SCAN+rVV10 predicts that tetragonal ordered In0.2Al0.8N in I-4, tetragonal has a computed bandgap of 3.33 eV. In the lab, In0.2Al0.8N (alloy, P63mc) shows a band gap of 4.24 eV (film, along c, 300 K, spectroscopic ellipsometry).
r2SCAN predicts that orthorhombic ordered Sn0.2Si0.8C in Imm2, orthorhombic has a min. optical phonon freq. at Γ (imag. as negative) of 157.8 cm^-1, a directionally averaged lattice thermal conductivity κL at 300 K of 129.4 W/(m K) and a directionally averaged lattice thermal conductivity at 300 K without isotope scattering of 152.5 W/(m K).
r2SCAN+D3(BJ) predicts that orthorhombic TaNbAs2O10 in Amm2, orthorhombic has a static dielectric constant ε0 of 13.6.
PBEsol predicts that tetragonal SiS2 in I-42d (+2.25% shear strain between [110] and [001]) has a min. optical phonon freq. at Γ (imag. as negative) of 114.4 cm^-1, an ε∞ (isotropic average) of 5.513 and a direction-averaged n(0) of 2.348.
PBEsol predicts that monoclinic Sn2Ge2S3Se in Cm, monoclinic has a d_min(Ge–first shell) of 2.487 angstrom.
PET-OMat-S (machine-learned potential) predicts that rhombohedral ordered SnS0.25Se0.75 in R-3m, rhombohedral has an atomic volume of 27.1 Å³/atom.
HSE06 gives monoclinic TiRhCu in C2/c, monoclinic a formation enthalpy of -0.59 eV/atom.
LDA predicts that c-boron nitride (-2.4% axial strain in the [001] direction) has a computed lowest direct band-gap energy E_dir of 8.453 eV. In experiments on BN (hexagonal layered, P63/mmc), the smallest direct gap is 6.36 eV (film, 300 K, photocurrent excitation spectroscopy).